Co5O8 (Cmc21) was studied in r2SCAN+U, where its bulk modulus equals 198 GPa.
hexagonal antiperovskite Ba3BiN was studied in r2SCAN+rVV10, where its bulk modulus equals 29 GPa.
SrCa2Ga6 (P6/mmm) was studied in r2SCAN, where its bulk modulus equals 49 GPa.
GdScTa2B6 (Pm) was studied in r2SCAN, where its bulk modulus equals 195 GPa.
ErCoSn (Pnma) was studied in PBE, where its bulk modulus equals 99 GPa.
Ti3ZnAl6 (Cmmm) (spin-restricted) was studied in r2SCAN, where its bulk modulus equals 117 GPa.
V3N2 (R-3c) was studied in r2SCAN, where its bulk modulus equals 300 GPa.
ordered Mg0.75Zn0.25Ag (I4/mmm) was studied in r2SCAN, where its bulk modulus equals 78 GPa.
NaOCN (Fdd2) was studied in PBE, where its bulk modulus equals 13 GPa.
VReO6 (P1) was studied in r2SCAN+rVV10, where its bulk modulus equals 62 GPa.
Within r2SCAN, inverse spinel Mg2TiO4 (Imma) is found to have a bulk modulus of 160 GPa. Experiment gives Mg2TiO4 (alloy, Fd-3m) a bulk modulus of 175 GPa (synchrotron XRD in diamond-anvil cell to 14.9 GPa).
Within r2SCAN, Sc2TiZnN (P4/mmm) is found to have a bulk modulus of 130 GPa.
ordered Sn0.125Si0.875 (I-42m) was studied in PBE, where its bulk modulus equals 79 GPa.
YMgSi (P-62m) was studied in r2SCAN, where its bulk modulus equals 72 GPa.
Within r2SCAN, ScMgRuAu (F-43m) is found to have a bulk modulus of 127 GPa.
ScTi2ZnAl6 (Cmmm) was studied in r2SCAN, where its bulk modulus equals 106 GPa.
Within r2SCAN+rVV10, Na2ZnGeO4 (I-4) is found to have a bulk modulus of 70 GPa.
ScMoOs2B2 (P-62m) was studied in r2SCAN, where its bulk modulus equals 291 GPa.
LiBO2 (C2/c) was studied in r2SCAN+rVV10, where its bulk modulus equals 74 GPa.
K4CdP2 (R-3m) was studied in r2SCAN, where its bulk modulus equals 18 GPa.
HfNi4Pt (F-43m) was studied in r2SCAN, where its bulk modulus equals 225 GPa.
Ti2NbAl (I4/mmm) was studied in r2SCAN, where its bulk modulus equals 134 GPa.
Within PBE, PtSn4 (Ccce) is found to have a bulk modulus of 60 GPa.
shandite-type Pd3Pb2Se2 was studied in r2SCAN, where its bulk modulus equals 64 GPa.
Within r2SCAN+rVV10, BiAl2SbO6 (P-1) is found to have a bulk modulus of 50 GPa.
Within r2SCAN, LaTa2Si2C (P4/mmm) is found to have a bulk modulus of 163 GPa.
Within r2SCAN, Eu2Co3RuP4 (C222) is found to have a bulk modulus of 93 GPa.
MoRhSi (Pnma) (spin-restricted) was studied in r2SCAN, where its bulk modulus equals 255 GPa.
Within r2SCAN, Yb2AgAuSb2 (P3m1) (spin-restricted) is found to have a bulk modulus of 65 GPa.
Within r2SCAN, ScAlSi (Cmcm) is found to have a bulk modulus of 90 GPa.
Within r2SCAN, Co4Be3Si (Im-3m) is found to have a bulk modulus of 234 GPa.
Th2CN (R-3m) was studied in r2SCAN, where its bulk modulus equals 170 GPa.